Calculated properties

- MoHf2Se3Te3 (space group P3m1): rev-vdW-DF2 average volume per atom 25.6 Å3/atom
- Au9CuAg2 (space group Cmmm), under 8 GPa pressure: DFT-r2SCAN average volume per atom 16.2 Å3/atom
- NbAs (space group I41md): r2SCAN+rVV10 average volume per atom 17.5 Å3/atom [experimental value: volume = 17.39 Å³/atom (diffraction)]
- Rb2PdSSe (space group Cm): DFT-PBEsol average volume per atom 27.2 Å3/atom